Q: What does HSE06 give for BeAsP (Pna21)?
A: The calculated band gap Eg is 2.02 eV.

Q: What does LDA give for La5CoSn (P4/mmm) (-3.6% (001) biaxial strain)?
A: The reflectance at 589 nm is 61.03 %, the refractive index n (λ = 589 nm) is 2.733, the extinction coefficient at 589 nm is 3.757, the refractive index n (λ = 193 nm) is 0.663 and the extinction coefficient at 193 nm is 2.099.

Task: estimate the HSE06 result for NiRuCu3 (Imm2) (+2.25% [010]/[100] shear strain).
Answer: calculated band gap Eg 0.00 eV

Task: estimate the r2SCAN result for TaW3Si8 (C2/m).
Answer: density of states N(E) averaged over approximately EF ± 0.4 eV 0.197 states/eV per atom

Q: What does MACE-MPA-0 (machine-learned potential) give for V7Si (I4/mmm)?
A: The elastic stiffness coefficient c44 is 49.21 GPa, the Poisson's ratio νH in the Hill approximation is 0.376, the longitudinal wave speed cL in a polycrystal is 6.428 km/s, the polycrystalline shear wave velocity is 2.870 km/s and the Debye temperature ΘD from the average sound velocity is 409.4 K.

Task: estimate the DD-PBE0 result for C6H10Br2HgN2S4 (P-1) (under 6 GPa).
Answer: calculated band gap Eg 4.31 eV

Task: estimate the r2SCAN result for BaNb2O6 (Pmma) (-0.8% biaxial strain in the (010) plane).
Answer: lattice parameter a 10.42 Å, length of lattice vector b 3.930 Å, unit-cell edge length c 6.110 Å, ρ 5.561 g/cm3, average nearest-neighbour interatomic distance 2.046 Å and minimum first-shell coordination distance d_min of Ba 2.780 Å
In the lab, unstrained BaNb2O6 (orthorhombic) shows a density of 5.44 g/cm³ (298 K).

Task: estimate the CHGNet 0.3.0+D3(BJ) (machine-learned potential) result for GeF4 (I-43m) (under 3 GPa).
Answer: V/N 13.8 A^3/atom
Experiment gives GeF4 (I-43m) at ambient pressure a volume of 16.50 Å³/atom (diffraction).